DFT results

Q: What does r2SCAN give for Ti4CoSb2 (I4/mcm)?
A: The volumetric mass density is 6.36 g/cm^3, the energy above the convex hull of competing phases is 49 meV/atom, the atomisation energy per atom is 4.58 eV/atom and the N(EF) is 0.45 per eV per atom.

Measurements on AlSb (F-43m) find a volume of 28.86 Å³/atom (diffraction).
Task: estimate the r2SCAN+rVV10 result for rock-salt AlSb (Fm-3m).
Answer: V/N 23.3 Å^3/atom

Task: estimate the r2SCAN result for the (100) face of ZrTi2Al5 (I4/mmm).
Answer: surface formation energy 1.84 J m⁻²

Task: estimate the r2SCAN result for delafossite YCuO2 (R-3m).
Answer: volumetric mass density 5.00 g/cm^3, energy above the convex hull of competing phases 21 meV/atom and atomisation energy per atom 6.00 eV/atom